DFT results

| Formula | Symmetry | System | Method | Volume [Å³/atom] | expt. |
|---|---|---|---|---|---|
| CoNi2Si6 | Immm, #71 | - | GFN1-xTB (tight binding) | 14 | - |
| rutile HfO2 | - | (001) plane strained biaxially by +3% | DFT-LDA | 13 | unstrained HfO2 (P21/c): volume = 11.53 Å³/atom (diffraction) |
| ordered Mg0.25Zn0.75O | Cm, #8 | - | CHGNet 0.3.0+D3(BJ) (machine-learned potential) | 12 | - |
| GeTiO4 | F-43m, #216 | (001) plane strained biaxially by -3% | DFT (PBE) | 23 | - |
| CdZn2Se3 | P3m1 | - | DFT (PBE) | 25 | - |
| TiTaRu2 | P4/mmm | - | r2SCAN meta-GGA | 15 | - |
| Zr4CdSnC2 | P-6m2, #187 | - | SevenNet-l3i5 (machine-learned potential) | 19 | - |
| TaCd3 | Pm-3m, #221 | (001) plane strained biaxially by +1% | DFT (PBEsol) | 19 | - |
| SiO2 | P6422, #181 | -0.75% [1-100] uniaxial strain | BKS (force field) | 14 | unstrained SiO2 (P6222): volume = 13.23 Å³/atom (diffraction) |
| ordered Ta0.2Nb0.8N | C2/m, #12 | pressure: 5 GPa | r2SCAN meta-GGA | 11 | - |
| BaNi2PAs | P4mm, #99 | -1.6% [110] uniaxial strain | DFT (PBE) | 19 | - |
| bcc In | - | - | MS2 | 26 | In (I4/mmm): volume = 26.14 Å³/atom (diffraction) |
| CuSn | P6/mmm, #191 | (0001) plane strained biaxially by +2.4% | RPBE | 21 | unstrained CuSn (P63/mmc): volume = 19.33 Å³/atom (diffraction) |
| Co3Ge2S2 | R-3m | +2.4% uniaxial strain along [0001] | PET-OMat-S (machine-learned potential) | 14 | - |
| Au4In3Sn | Pmm2, #25 | - | PET-OMat-S (machine-learned potential) | 22 | - |
| CdGeSi2O7 | C2, #5 | - | DFT (PBEsol) | 11 | - |
| Sb2O5 | P21/c, #14 | - | DFT (PBEsol) | 12 | Sb2O5 (C2/c): volume = 11.37 Å³/atom (diffraction) |
| ordered CoW0.5Mo0.5O4 | P2, #3 | - | PET-OMat-S (machine-learned potential) | 11 | - |
| TiCrAlC | P-6m2, #187 | P3m1 site ordering, fraction of unlike pairs = 0% | DFT (PBEsol) | 12 | - |
| PdRuSi | P-62m | +1% biaxial strain in the (0001) plane | DFT (PBEsol) | 14 | - |
| Ni2Cu3Al3 | C2/m, #12 | (010) plane strained biaxially by +3% | DFT (PBEsol) | 13 | - |
| TaNbC | P3m1, #156 | +1% [1-100] uniaxial strain | PET-OMAD-S (machine-learned potential) | 14 | - |
| Sr3SnTi2O9 | P4/mmm, #123 | - | PBE+U | 13 | - |
| rock salt CsCl | Fm-3m, #225 | +0.5% [111] uniaxial strain | DFT (PBEsol) | 41 | unstrained CsCl (Fm-3m): volume = 43.24 Å³/atom (diffraction) |
| In2BiF | P4/nmm, #129 | - | DFT-LDA | 25 | - |
| HfSnO4 | P-421m, #113 | - | r2SCAN meta-GGA | 12 | - |
| Sr2HfCrO6 | C2/m, #12 | - | PBE+U | 13 | - |
| cubic perovskite CaSnO3 | - | - | PET-OMat-S (machine-learned potential) | 13 | volume = 10.97 Å³/atom (diffraction) |
| rhombohedral BaTiO3 | R3m | +1.5% biaxial strain in the (0001) plane | PET-MAD-S 1.6+D3(BJ) (machine-learned potential) | 13 | unstrained BaTiO3 (R3m): volume = 12.83 Å³/atom (diffraction) |
| zinc blende CdSe | F-43m, #216 | -1% [110] uniaxial strain | MACE-MPA-0 (machine-learned potential) | 30 | unstrained CdSe (P63mc): volume = 28.05 Å³/atom (diffraction) |
| cubic perovskite SrZrO3 | - | - | DFT (PBEsol) | 14 | SrZrO3 (Pnma): volume = 13.79 Å³/atom (diffraction) |
| zinc blende InSb | - | - | r2SCAN meta-GGA | 35 | volume = 34.12 Å³/atom (diffraction) |